With r2SCAN meta-GGA, we obtain for orthorhombic potassium aluminate (under biaxial strain of +1.6% in the (001) plane, other dimensions fixed) a static relative permittivity of 8.
Calculations on BaCuTe$_{2}$ (space group P4/nmm) ((001) plane strained biaxially by -0.5%) with rVV10 yield a density of states within about 0.2 eV of the Fermi energy of 0.223 states/eV per atom.
Calculations on Ag$_{4}$Cu$_{5}$ (space group I4/mmm) with EAM (force field) (remark: doubtful: it relaxed to a cell whose proportions differ from the given one's by over 8%) yield a B$_{0}$ of 116 GPa.
With PET-OMAD-S (machine-learned potential), we obtain for WAs (space group Pnma) a mean atomic volume of 16 A^3/atom.
Calculations on Ba$_{2}$SrFeO$_{6}$ (space group I4/m) with r2SCAN+SOC yield a magnetization M of 0.4 Bohr magnetons per atom.
Calculations on Ba$_{3}$Ti$_{2}$O$_{7}$ (space group Imm2) with DFT (PBEsol) yield a mass density of 6.075 g/cm³, an avg. NN distance r$_{NN}$ of 2.138 Å, a lattice parameter a of 3.981 Å, a b-axis lattice constant of 21.18 Å, a unit cell dimension c of 4.017 Å and a Ba-site bond distance averaged over the first neighbor shell of 2.772 Å.
With HSE06 hybrid DFT, we obtain for BaTl2Se2O8 (space group R-3m) (+3.6% shear strain between [0001] and [11-20]) a conduction-band effective mass of 0.91 m0.
Calculations on Al$_{7}$NP$_{6}$ (space group I$\bar{4}$m2) with r2SCAN meta-GGA (remark: doubtful) yield a conduction-band effective mass of 0.43 m0.
Calculations on Li$_{7}$Cu (space group Pmmm) with r2SCAN meta-GGA yield a mass density of 1.285 g/cm³, an avg. NN distance r$_{NN}$ of 2.764 Å, a lattice parameter a of 3.345 Å, a b-axis lattice constant of 6.370 Å, a unit cell dimension c of 6.799 Å and a smallest separation between any copper atom and another atom of 2.652 Å.
When Pt2Sn3 (P63/mmc) is measured, the volume is 21.08 Å³/atom (diffraction). Calculations on Pt$_{2}$Sn$_{3}$ (space group P2$_{1}$/m) with CHGNet 0.3.0 (machine-learned potential) yield a mean atomic volume of 23 A^3/atom.
With MACE-MPA-0 (machine-learned potential), we obtain for Y$_{3}$NiZn$_{2}$Al$_{3}$ (space group P$\bar{6}$2m) (+2% strain applied along the [0001] axis) a mean atomic volume of 20 A^3/atom.
Calculations on ordered Ge$_{0.8}$Si$_{0.2}$C (space group R3m) with r2SCAN+rVV10 yield a mean atomic volume of 13 A^3/atom.
Calculations on La$_{4}$Al$_{2}$O (space group I4/mmm) with DFT (PBEsol) (remark: without LO-TO splitting) yield a highest optical phonon frequency at Γ of 363 cm-1.
With r2SCAN meta-GGA, we obtain for Ir$_{5}$Co (space group Amm2) (moments aligned in the same direction) a density of states within about 0.4 eV of the Fermi energy of 1.076 states/eV per atom, a DOS spin polarization near E$_{F}$ of 3.52 % and a maximum local spin moment of 2.005 Bohr magnetons.
With DFT (PBEsol), we obtain for MnFe6Pt (space group Pmm2) a magnetization M of 2.1 Bohr magnetons per atom.
Calculations on rock salt cerium nitride ((111) plane strained biaxially by +1%) with DFT (PBEsol) yield a density of states within about 0.2 eV of the Fermi energy of 1.262 states/eV per atom, a mean carrier speed at the Fermi energy of 2.274 10⁵ m/s, an E$_{strained}$ − E$_{unstrained}$ of 2.424 meV per atom and a mean biaxial stress (tension positive) of 2.648 GPa.
Calculations on Ni$_{4}$Au$_{5}$ (space group I4/mmm) (same cell size and shape as Pd$_{4}$Au$_{5}$) with r2SCAN meta-GGA (remark: doubtful) yield a DOS spin polarization near E$_{F}$ of -72.89 %.
Calculations on VMnPt4Al2 (space group P4mm) (applied [100]–[001] shear of +0.75%) with HSE06 hybrid DFT yield a density of states within about 0.4 eV of the Fermi energy of 0.236 states/eV per atom and a maximum local spin moment of 4.245 Bohr magnetons.
Calculations on Ta$_{3}$VMoC$_{5}$ (space group Cm) with PET-OMat-S (machine-learned potential) (remark: without LO-TO splitting) yield a highest optical phonon frequency at Γ of 683 cm-1.
With HSE06 hybrid DFT, we obtain for Rh$_{2}$ZnCoBi$_{8}$ (space group I4/mmm) a formation energy per atom of 0.0 eV per atom.
Calculations on Sr2In2S5 (space group Ima2) with DFT (PBEsol) yield a mean atomic volume of 26 A^3/atom.
With DFT (PBEsol), we obtain for AgZnInSe3 (space group Cm) a lattice parameter a of 13.81 Å, a b-axis lattice constant of 4.140 Å, a unit cell dimension c of 5.949 Å, a mass density of 5.676 g/cm³, an avg. NN distance r$_{NN}$ of 2.486 Å and a cell angle beta (conventional cell) of 115.4 deg.
With B1WC, we obtain for CuAlF6 (space group P-3) (-2.4% biaxial strain in the (0001) plane) (remark: doubtful) a maximum local spin moment of 1.152 Bohr magnetons.
With DFT (PBEsol), we obtain for CoNi$_{5}$Cu$_{4}$ (space group P4/mmm) (-2.4% strain applied along the [100] axis) a mean atomic volume of 11 A^3/atom.
With r2SCAN+D3(BJ), we obtain for Zr6P3Se4S2 (space group C2/m) a calculated VBM–CBM gap of 0.0 eV.
Calculations on Sr$_{3}$FeNb$_{2}$O$_{9}$ (space group P$\bar{3}$m1) with HSE06 hybrid DFT (remark: doubtful: it includes the strain energy of another functional's geometry) yield a formation energy per atom of -2.8 eV per atom.
In experiments on GaS (P63/mmc) at ambient pressure, the band gap is 2.55 eV (derivative of transmittance and reflectance spectra). With HSE06+D3, we obtain for β-gallium(II) sulfide (space group P6$_{3}$/mmc) (at 4 gigapascals) a calculated VBM–CBM gap of 2.0 eV.
As measured, unstrained FeSbSe (arsenopyrite type, P21/c) has a density of 7.65 g/cm³ (298 K, X-ray density). With r2SCAN meta-GGA, we obtain for FeSbSe (space group P2$_{1}$/c) ((001) plane strained biaxially by +2.4%) a lattice parameter a of 6.351 Å, a b-axis lattice constant of 6.242 Å, a unit cell dimension c of 6.189 Å, a mass density of 7.611 g/cm³, an avg. NN distance r$_{NN}$ of 2.415 Å and a minimum first-shell coordination distance d$_{min}$ of Fe of 2.336 Å.
When RbUO3 (Pm-3m) is measured, the volume is 16.15 Å³/atom (diffraction). Calculations on perovskite RbUO$_{3}$ with r2SCAN meta-GGA yield a mean atomic volume of 16 A^3/atom.
With optB88-vdW, we obtain for Ti (titanium) (space group Pm$\bar{3}$n) a magnetization M of 0.3 Bohr magnetons per atom.
Calculations on KHg$_{4}$Bi$_{3}$ (space group P4/mmm) with r2SCAN+D3(BJ) yield a mean atomic volume of 32 A^3/atom.
Calculations on SnIBr$_{2}$ (space group C2/m) ((001) plane strained biaxially by -1%) with r2SCAN+D3(BJ) yield a mean atomic volume of 42 A^3/atom.